First-principles data

Crystal  Symmetry  Case  Functional  Volume per atom [Å³/atom]  expt.
3R-MoS₂  R3m  (0001) biaxial strain, ε = -0.5%  PBE+D3(BJ)  17.0  unstrained MoS2 (R3m): volume 17.73 Å³/atom (diffraction)
Ga2PSb  R3m  -  PET-MAD-S 1.6 (machine-learned potential)  24.4  -